a CuNbPtRh(100) slab (I-4m2) (5.9 Å film) was studied in vdW-DF3-opt1, where its density of electronic states g(E) within roughly 0.2 eV on either side of the Fermi level equals 1.129 states/eV per atom. a Mo<sub>3</sub>Nb<sub>2</sub>(110) slab (P4/mmm) (9.0 Å film) was studied in MS1, where its density of electronic states g(E) within roughly 0.2 eV on either side of the Fermi level equals 0.743 states/eV per atom. Within LDA, a (110)-oriented slab of NbO (about 10 Å thick) is found to have a density of electronic states g(E) within roughly 0.2 eV on either side of the Fermi level of 0.608 states/eV per atom. an IrSrZn<sub>2</sub>(10-10) slab (P6<sub>3</sub>/mmc) (3.7 Å film) was studied in r2SCAN+D3(BJ) (remark: doubtful), where its density of electronic states g(E) within roughly 0.2 eV on either side of the Fermi level equals 0.297 states/eV per atom. Within HSEsol, the (010) surface of VPd11 (Cmmm) (11.6 Å film) is found to have a density of electronic states g(E) within roughly 0.2 eV on either side of the Fermi level of 0.746 states/eV per atom. The (100) surface of Y2Rh2Zn (C2/c) (14.3 Å film) was studied in HSE06, where its density of electronic states g(E) within roughly 0.2 eV on either side of the Fermi level equals 0.422 states/eV per atom. an As<sub>6</sub>LaY<sub>5</sub>(010) slab (C2/m) (6.2 Å film) was studied in optB88-vdW, where its density of electronic states g(E) within roughly 0.2 eV on either side of the Fermi level equals 0.497 states/eV per atom. Within HSE06, an Au<sub>2</sub>Mg<sub>3</sub>Pt(101) slab (P4/mmm) (9.1 Å film) is found to have a density of electronic states g(E) within roughly 0.2 eV on either side of the Fermi level of 0.308 states/eV per atom. Measurements on GePrRu (P4/nmm) find an ordered moment of 2.39 μB (for Pr, neutron diffraction). GePrRu (P4/nmm) was studied in PBEsol, where its density of electronic states g(E) within roughly 0.2 eV on either side of the Fermi level equals 2.474 states/eV per atom, its spin polarisation near the Fermi level equals 64.35 % and its maximum local spin moment equals 2.030 μ_B. a C<sub>3</sub>Ta<sub>2</sub>W(001) slab (I4/mmm) (6.6 Å film) was studied in TM, where its density of electronic states g(E) within roughly 0.2 eV on either side of the Fermi level equals 0.436 states/eV per atom. NaNiO<sub>2</sub> (Pmmn) was studied in HSE06, where its density of electronic states g(E) within roughly 0.2 eV on either side of the Fermi level equals 0.158 states/eV per atom. an AuNi<sub>2</sub>Sn<sub>4</sub>(11-20) slab (R-3m) (8.4 Å film) was studied in BEEF-vdW, where its density of electronic states g(E) within roughly 0.2 eV on either side of the Fermi level equals 0.624 states/eV per atom. an ordered Hf<sub>0.5</sub>Ti<sub>0.5</sub>As<sub>0.5</sub>P<sub>0.5</sub>(11-20) slab (P-3m1) (7.2 Å film) was studied in PBEsol, where its density of electronic states g(E) within roughly 0.2 eV on either side of the Fermi level equals 0.729 states/eV per atom. Within optPBE-vdW, the (11-20) surface of RuCo3 (P-6m2) (7.7 Å film) is found to have a density of electronic states g(E) within roughly 0.2 eV on either side of the Fermi level of 1.299 states/eV per atom, a spin polarisation near the Fermi level of -28.59 % and a maximum local spin moment of 1.825 μ_B. an AlZn<sub>3</sub>Zr<sub>4</sub>(110) slab (P4/mmm) (4.3 Å film) was studied in LDA, where its density of electronic states g(E) within roughly 0.2 eV on either side of the Fermi level equals 1.362 states/eV per atom. The (001) surface of Rh2Ga5 (C2/c) (7.1 Å film) was studied in r²SCAN, where its density of electronic states g(E) within roughly 0.2 eV on either side of the Fermi level equals 0.331 states/eV per atom. an Ag<sub>2</sub>Ga<sub>9</sub>Mg<sub>3</sub>(010) slab (C2/m) (9.6 Å film) was studied in PBEsol (remark: doubtful), where its density of electronic states g(E) within roughly 0.2 eV on either side of the Fermi level equals 0.415 states/eV per atom. Within HSE12s, a Co<sub>3</sub>Ni<sub>2</sub>Pt(100) slab (C2/m) (11.4 Å film) is found to have a density of electronic states g(E) within roughly 0.2 eV on either side of the Fermi level of 0.238 states/eV per atom and a spin polarisation near the Fermi level of -4.01 %. an Ag<sub>3</sub>Cu<sub>2</sub>(110) slab (I4/mmm) (5.9 Å film) was studied in r2SCAN+D4 (remark: doubtful), where its density of electronic states g(E) within roughly 0.2 eV on either side of the Fermi level equals 0.325 states/eV per atom. Within r2SCAN+SOC, Nb4W2Mo3 (P-3m1) is found to have a density of electronic states g(E) within roughly 0.2 eV on either side of the Fermi level of 0.516 states/eV per atom. A (001)-oriented slab of Nb<sub>8</sub>Pd (about 14 Å thick ({110} on the underlying cubic axes), with Ta for the outermost Nb) was studied in PBEsol, where its density of electronic states g(E) within roughly 0.2 eV on either side of the Fermi level equals 1.058 states/eV per atom. Within HSE06, a (110)-oriented slab of InTa<sub>3</sub> (about 7 Å thick, with Pb for the outermost In) is found to have a density of electronic states g(E) within roughly 0.2 eV on either side of the Fermi level of 0.656 states/eV per atom. The (101) surface of Ca3Ag2 (P4/mbm) (11.4 Å film) was studied in LDA, where its density of electronic states g(E) within roughly 0.2 eV on either side of the Fermi level equals 0.703 states/eV per atom. AsLaORh (P4/nmm) was studied in AM05, where its density of electronic states g(E) within roughly 0.2 eV on either side of the Fermi level equals 0.582 states/eV per atom.